DFT results

According to rMS-RPBEl, Ga3 Hf1 in Fmmm has a DOS near EF (about ±0.4 eV) of 0.285 states/eV per atom. At the HSE level, Ge4 Hf1 Mo1 in C2/m shows a DOS near EF (about ±0.2 eV) of 0.252 states/eV per atom. According to GGA-PBEsol, Br4 Rb2 Te1 in I4/mmm has an elastic constant C33 of 15.52 GPa, an elastic constant C44 of 5.01 GPa, a VRH Poisson's ratio of 0.256, a longitudinal sound velocity vl (polycrystalline) of 2.130 km/s, a transverse wave speed cT in a polycrystalline solid of 1.221 km/s and an elastic Debye temperature θD of 119.9 K. At the OFR2 level, Ba1 Nb1 O6 Sr1 Ti1 in F-43m (in the BaSrZrNbO6 lattice) shows a DOS near EF (about ±0.2 eV) of 0.247 states/eV per atom. At the LDA level, germanium diselenide in I-42d (remark: doubtful: it relaxed to a cell whose proportions differ from the given one's by over 8%) shows a calculated min. direct gap of 1.413 eV. In experiments on GeSe2 (P21/c), the band gap is 2.5 eV (crystalline). At the HSE level, O4 Pt1 Sn1 in Fdd2 shows a calculated bandgap of 2.61 eV. According to HSE, Ge1 La2 P1 Te2 Y2 in P2/m has a longitudinal sound velocity vl (polycrystalline) of 4.540 km/s, a transverse wave speed cT in a polycrystalline solid of 2.644 km/s and an elastic Debye temperature θD of 283.8 K. According to PBEsol+SOC, H1 N1 Zr1 in F-43m has a calculated min. direct gap of 1.737 eV. At the HSE level, ordered In0.5Al0.5P0.5Sb0.5 in Pmm2 (under an applied pressure of 1 GPa) shows a calculated min. direct gap of 0.918 eV. At the PET-OMAD-S (machine-learned potential) level, MgHfAu2 in Fm-3m shows a V/N of 18.0 A^3/atom. According to GGA-PBEsol, ordered Cd0.25Zn0.75S0.75Te0.25 in Cm (uniaxial strain ∥ [100]: +3%) has a V/N of 22.7 A^3/atom. According to GGA-PBEsol, Bi1 P1 Sc2 in P63/mmc has a DOS near EF (about ±0.2 eV) of 0.660 states/eV per atom, a polycrystalline shear modulus in the Voigt-Reuss-Hill approximation of 23.58 GPa, an E_Hill of 64.56 GPa, an elastic constant C11 of 90.79 GPa, an elastic constant C12 of 75.62 GPa and an elastic constant C13 of 71.10 GPa. According to MACE-MPA-0 (machine-learned potential), Au2 Ga1 O6 Sc1 in P2/m has a polycrystalline shear modulus in the Voigt-Reuss-Hill approximation of 45.63 GPa, an E_Hill of 121.2 GPa, a maximum zone-centre vibrational frequency of the computational cell of 687.8 cm^-1, a formation energy referenced to the Cmmm phases of ScAuO3 and GaAuO3 of 16.16 meV atom⁻¹, a VRH Poisson's ratio of 0.328 and a longitudinal sound velocity vl (polycrystalline) of 4.782 km/s. At the LDA level, CuGaSe2 in P42/m shows a V/N of 24.1 A^3/atom. Experiment gives CuGaSe2 (I-42d) a volume of 21.76 Å³/atom (293 K, diffraction). At the HSE level, SrCu2 in Fd-3m (remark: doubtful: it includes the strain energy of another functional's geometry) shows a ΔHf of 0.10 eV per atom. According to r²SCAN+D3(BJ), CdI2-type hafnium disulfide ((0001)-plane biaxial strain: +1%) has a softest optical mode frequency at q = 0 (negative if unstable) of 156.6 cm^-1.